{"formula": "MgZnO2", "sg": "P-4m2", "case": "at 10 GPa", "xc": "HSEsol", "calculated VBM–CBM gap [eV]": 3.84, "measured": "Mg0.5Zn0.5O (alloy): band gap 4.5 eV (film, metastable solid solution)"}
{"formula": "CaMgRb2F6", "sg": "Fm-3m", "case": "-0.5% uniaxial strain along [001]", "xc": "HSE06@PBE", "calculated VBM–CBM gap [eV]": 8.93}
{"formula": "CuK2Cl4", "sg": "P4/mmm", "case": "lattice parameters set to K2PdCl4 values", "xc": "HSE06", "calculated VBM–CBM gap [eV]": 2.39}
{"formula": "Sc3GaIn2N6", "sg": "Cm", "case": "lattice parameters set to In2GaAl3N6 values", "xc": "revTPSS", "calculated VBM–CBM gap [eV]": 2.14}
{"formula": "L12 LuAl3", "sg": "Pm-3m", "case": "on the lattice of LuGa3", "xc": "GGA-PBEsol", "calculated VBM–CBM gap [eV]": 0.00, "measured": "unstrained LuAl3 (Pm-3m): band gap 0 eV (a metal, no gap)"}
{"formula": "sodium tantalate (NaTaO3)", "sg": "R3c", "xc": "GGA-PBE", "calculated VBM–CBM gap [eV]": 2.90, "measured": "NaTaO3 (phase not stated): band gap 4.0 eV (powder, NiO-loaded photocatalyst)"}
{"formula": "GaIn3Se3S", "sg": "P3m1", "xc": "PBE+D3(BJ)", "calculated VBM–CBM gap [eV]": 0.49}
{"formula": "TaNb2MoCo8", "sg": "R3m", "case": "+1% biaxial strain in the (0001) plane", "xc": "GGA-PBEsol", "calculated VBM–CBM gap [eV]": 0.00}
{"formula": "Zr3HfO8", "sg": "P-4m2", "xc": "HSE06@PBE", "calculated VBM–CBM gap [eV]": 6.17}
{"formula": "Mo3TaS8", "sg": "Imm2", "case": "under uniaxial strain of +1% in the [010] direction, other dimensions fixed", "xc": "GFN1-xTB (tight binding)", "calculated VBM–CBM gap [eV]": 0.00}
{"formula": "β-erbium disilicate", "xc": "HSE06", "calculated VBM–CBM gap [eV]": 6.32}
{"formula": "W4Ti", "sg": "C2/m", "case": "-2.25% uniaxial deformation along [010]", "xc": "GGA-PBE", "calculated VBM–CBM gap [eV]": 0.00}
{"formula": "Sn4Ge4Se7Te", "sg": "Pm", "case": "+3% uniaxial deformation along [100]", "xc": "HSE06@PBE", "calculated VBM–CBM gap [eV]": 1.11}
{"formula": "Ag4ClI3", "sg": "P3m1", "case": "+4.5% [1-100]/[0001] shear strain", "xc": "HSE06@PBE", "calculated VBM–CBM gap [eV]": 2.02}
{"formula": "zinc-blende ZnSe", "sg": "F-43m", "xc": "PW91", "calculated VBM–CBM gap [eV]": 1.14, "measured": "band gap 2.7 eV (p-type)"}
{"formula": "half-Heusler TiNiSb", "case": "lattice parameters set to NiMnSb values", "xc": "GGA-PBEsol", "calculated VBM–CBM gap [eV]": 0.00}
{"formula": "rubidium calcium chloride (RbCaCl3)", "sg": "Pm-3m", "xc": "AM05", "calculated VBM–CBM gap [eV]": 5.30}
{"formula": "AgInBi2O7", "sg": "I-4m2", "case": "at 2.5 GPa", "xc": "HSE06", "calculated VBM–CBM gap [eV]": 0.00}
{"formula": "arsenic pentafluoride (AsF5)", "sg": "I4/m", "case": "biaxially strained by +1.6% in the (001) plane, cell otherwise fixed", "xc": "PBE+D3(BJ)", "calculated VBM–CBM gap [eV]": 3.70}
{"formula": "Ni7Hf4Ge6", "sg": "Im-3m", "case": "under uniaxial strain of +1.6% in the [001] direction, other dimensions fixed", "xc": "GGA-PBEsol", "calculated VBM–CBM gap [eV]": 0.00}
{"formula": "orthorhombic strontium stannate", "sg": "Pnma", "xc": "LDA", "calculated VBM–CBM gap [eV]": 1.52, "measured": "optical gap 4.06 eV (perovskite)"}
{"formula": "Zn2CdO3", "sg": "P63mc", "xc": "PBE0@PBE", "calculated VBM–CBM gap [eV]": 2.35}
{"formula": "Zn4HgSe4Te", "sg": "Imm2", "xc": "PBE+D3", "calculated VBM–CBM gap [eV]": 0.35}
{"formula": "HfGeO4", "sg": "I-4m2", "xc": "GGA-PBE", "calculated VBM–CBM gap [eV]": 3.29}
{"formula": "InGa2Sb3", "sg": "R3", "xc": "r²SCANh", "calculated VBM–CBM gap [eV]": 0.44}
{"formula": "LaBa2SbO6", "sg": "R-3", "case": "ε_biax = +2% in the (0001) plane", "xc": "GW (G₀W₀@PBE)", "calculated VBM–CBM gap [eV]": 5.25}
{"formula": "V2SbAsS6", "sg": "Cm", "xc": "PBE+D3(BJ)", "calculated VBM–CBM gap [eV]": 0.00}
{"formula": "cubic PbHfO3", "sg": "Pm-3m", "case": "started as Pm-3m", "xc": "HSEsol", "calculated VBM–CBM gap [eV]": 3.44, "measured": "PbHfO3 (perovskite, Pbam): band gap 3.4 eV (optical measurement)"}
{"formula": "GeSi3O8", "sg": "P3", "xc": "TPSS", "calculated VBM–CBM gap [eV]": 4.99}
{"formula": "Ca2BaPAs", "sg": "P4mm", "case": "ε_biax = -0.8% in the (100) plane", "xc": "PBE+D3", "calculated VBM–CBM gap [eV]": 1.66}
{"formula": "Sc2CuInO4", "sg": "P-6m2", "xc": "WC", "calculated VBM–CBM gap [eV]": 0.00}
{"formula": "InAg2", "sg": "Cm", "case": "ε_biax = -1.2% in the (001) plane", "xc": "GGA-PBE", "calculated VBM–CBM gap [eV]": 0.00}